DFT results

r²SCAN+rVV10 run on Ir4 Mn1 Sc1 (F4̄3m, #216) (remark: not the ground state) finished: net spin moment = 0.87 μB per atom
HSE12s run on Co1 Hf5 Mn4 (P4/mmm, #123), constrained to the Hf₅Ru₄Co lattice finished: net spin moment = 0.83 μB per atom
DFT (PBEsol) run on Ba2 Bi1 O6 Os1 (R3̄, #148) finished: net spin moment = 0.30 μB per atom
hybrid DFT (HSE06) run on Fe1 Pd1 S2 (P6̄m2, #187), under 16 GPa pressure (remark: doubtful) finished: net spin moment = 0.69 μB per atom
hybrid DFT (HSE06) run on Ba1 Cr1 S2 (P4/nmm, #129), ↑↓↑↓ spin order finished: net spin moment = 0.00 μB per atom
SOGGA run on Fe1 Pt8 (I4/mmm, #139) finished: net spin moment = 0.55 μB per atom
AM05 run on NiB2SiO6 (R-3) finished: net spin moment = 0.20 μB per atom
DFT (r2SCAN) run on cubic double perovskite Ba₂GdNbO₆ finished: net spin moment = 0.70 μB per atom
DFT (r2SCAN) run on Ba1 Ce1 Ge2 (Cmcm, #63) finished: net spin moment = 0.44 μB per atom
PBE0 run on Mn3FeGe2F12 (C2) finished: net spin moment = 1.06 μB per atom
DFT (LDA) run on Cr1 Fe4 Rh1 (F4̄3m, #216), +2.25% biaxial strain parallel to (001) (remark: doubtful) finished: net spin moment = 0.86 μB per atom
HSE12s run on quaternary Heusler CrFeCoGe (F-43m), +0.8% biaxial strain in the (001) plane finished: net spin moment = 1.46 μB per atom; vs experiment: unstrained CrFeCoGe (F-43m): saturation moment per atom 0.7625 μB (polycrystal, 1.8 K, VSM)